orthorhombic MoTiGe<sub>4</sub> (space group Cmmm, orthorhombic) by GGA-PBEsol -> room-temperature resistivity 18 μΩ·cm
Y3AgZn2 (space group P4/mmm) by HISS -> D(E) averaged from about 0.2 eV below to about 0.2 eV above E<sub>F</sub> 0.607 states/eV per atom
hexagonal CrSi<sub>2</sub> by PET-MAD-S 1.6 (machine-learned potential) (remark: without LO-TO splitting) -> highest optical phonon frequency at Γ 470 cm⁻¹; vs lab value: highest zone-centre phonon 456 cm⁻¹ (single crystal, 295 K, circularly polarised Raman)
orthorhombic Cd<sub>2</sub>MgCaO<sub>4</sub> (space group Cmmm, orthorhombic) by DFT-LDA (remark: doubtful) -> directionally averaged hole effective mass (harmonic mean) 0.689 m0
tetragonal AlAu<sub>5</sub>Cd (space group P4/mmm, tetragonal) by r2SCAN+SOC -> mean atomic volume 18 A^3/atom
orthorhombic AgYPbS<sub>2</sub>Se (space group Cmcm, orthorhombic) by GGA-PBEsol (remark: doubtful) -> directionally averaged hole effective mass (harmonic mean) 0.531 m0
rhombohedral ordered Ga<sub>0.5</sub>Al<sub>0.5</sub>P (space group R3m, rhombohedral) by PET-OMat-S (machine-learned potential) -> softest optical mode frequency at q = 0 (negative if unstable) 69.72 cm⁻¹
rhombohedral ZnSb<sub>2</sub>Te (space group R3m, rhombohedral) by rev-vdW-DF2 -> mean atomic volume 31 A^3/atom
orthorhombic Hg<sub>3</sub>BeTe<sub>2</sub>S<sub>2</sub> (space group Cmm2, orthorhombic) by r2SCAN meta-GGA (remark: doubtful: the cell and its end members may not have kept one structure) -> mixing energy relative to BeHg<sub>3</sub>Te<sub>4</sub> and BeHg<sub>3</sub>S<sub>4</sub> in the P-43m structure 29.81 meV per atom
tetragonal Ru<sub>3</sub>Nb<sub>2</sub>La (space group P4/mmm, tetragonal) by HSE06 hybrid DFT -> second-order elastic constant C<sub>33</sub> 321.4 GPa, second-order elastic constant C<sub>44</sub> 49.85 GPa, ν<sub>VRH</sub> 0.305, isotropic aggregate V<sub>P</sub> 5.341 km/s, aggregate shear-wave velocity V<sub>S</sub> 2.827 km/s, elastic-constant Debye temperature T<sub>D</sub> 360.3 K
Cs4Na2Li2TeSe3 (space group Fmm2) by MS-PBEl -> mean atomic volume 35 A^3/atom
Zr3Au2In (space group P4/mmm) by DFT-LDA -> mean atomic volume 19 A^3/atom